Compound	Space group	System	Method	Remark	Electron affinity χ [eV]	experiment
LiC	Immm	(100) surface, 10.9 Å film	optB88-vdW	-	2.80	-
CuAlNCl	P3m1	(11-20) surface, 9.7 Å film	DFT-PBE	-	3.79	-
In3Ga2P5	#119	(100)-oriented surface, 4.1 Å thick film	PBE+D3	-	4.06	-
Sn2S3Se	#8	isolated sheet, 2-layer slab	DFT (LDA)	doubtful	5.46	-
stibnite (Sb2S3)	-	isolated sheet, number of layers: 1	r2SCAN+rVV10	-	4.08	-
Sb2SeTe2	R3m	sheet, 3 layers	r2SCAN+D3(BJ)	doubtful	5.16	-
InGaSe2	#8	isolated sheet, number of layers: 1	PBE+D3	doubtful	4.07	-
In5P3Bi2	#119	(100)-oriented surface, 4.4 Å thick film	revPBE	-	3.32	-
Pb3Se2Te	#11	(010)-oriented surface, 8.8 Å thick film	DFT-PBEsol	-	3.85	-
In4TeSeS2	#6	isolated sheet, 2-layer slab	HSE06@PBE	doubtful	4.75	-
Ca4PAsI2	#12	(010)-oriented surface, 4.4 Å thick film	DFT-PBE	-	2.46	-
Cd2Zn3S4Se	R3m	(11-20) surface, 5.9 Å film	DFT-r2SCAN	-	3.68	-
InS	-	sheet	DFT (LDA)	-	4.66	-
cubic RuSe2	-	(001)-oriented surface, 8.9 Å thick film	DFT-PBEsol	-	4.38	-
ZrO2	P42/nmc	(100) surface, 5.4 Å film	RPBE	-	2.25	ZrO2 (phase not stated): electron affinity 2.4 eV
Zn3Pb2SiCl18	-	isolated sheet	DFT-r2SCAN	-	6.22	-
HfZrS4	#12	isolated sheet, 2-layer slab	PBE+rVV10L	-	5.33	-
Na2ZnHfO4	C2/m	(010) surface, 7.8 Å film	DFT-PBEsol	-	2.50	-
zinc-blende CdTe	#216	(110)-oriented surface, 9.3 Å thick film	DFT-HSE06	-	3.70	CdTe (zinc blende, F-43m): electron affinity 4.28 eV (300 K)
GaAlPSb	#160	(11-20)-oriented surface, 6.3 Å thick film	DFT (LDA)	-	5.06	-
MgO	Fm-3m	(110) surface, 6.0 Å film	DFT-r2SCAN	-	2.31	MgO (Fm-3m): electron affinity 0.85 eV
Li2O	#225	(111)-oriented surface, 21.4 Å thick film	DFT-PBEsol	-	0.99	-
BiSbTe3	#160	isolated sheet, number of layers: 1	DFT-HSE06	doubtful	4.13	-
α-SnSe	Pnma	sheet, 1 layer	DFT (LDA)	doubtful: the k-points may have missed a band edge, or a crossing of bands	3.68	SnSe (orthorhombic (GeS-type, Pnma)): electron affinity 4.03 eV ((100) face, photoemission plus optical absorption)
SnGe3Te4	#8	(010)-oriented surface, 10.6 Å thick film	MS2	-	4.27	-
wurtzite CdS	P63mc	(10-10) surface, 7.3 Å film	PBE0@PBE	-	3.79	CdS (P63mc): electron affinity 4.5 eV (n-type)
wurtzite ZnTe	P63mc	(10-10) surface, 11.3 Å film	PBE+D3	-	3.35	ZnTe (F-43m): electron affinity 3.53 eV
α-cristobalite SiO2	P41212	(001) surface, 7.0 Å film	DFT-PBEsol	-	4.47	SiO2 (amorphous): electron affinity 0.9 eV (300 K, approximate)
clinopyroxene MgGeO3	-	(001)-oriented surface, 10.3 Å thick film	PBE+D3(BJ)	-	4.72	-
alpha-GeS	-	isolated sheet, 4-layer slab	DFT-r2SCAN	-	3.53	GeS (Pnma): electron affinity 4.11 eV (photoemission ionisation energy minus band gap)
Sc2AlIn3N6	C2/m	(010) surface, 14.3 Å film	DFT (LDA)	-	3.64	-
YScInN3	#44	(010)-oriented surface, 9.4 Å thick film	r2SCAN+rVV10	-	2.38	-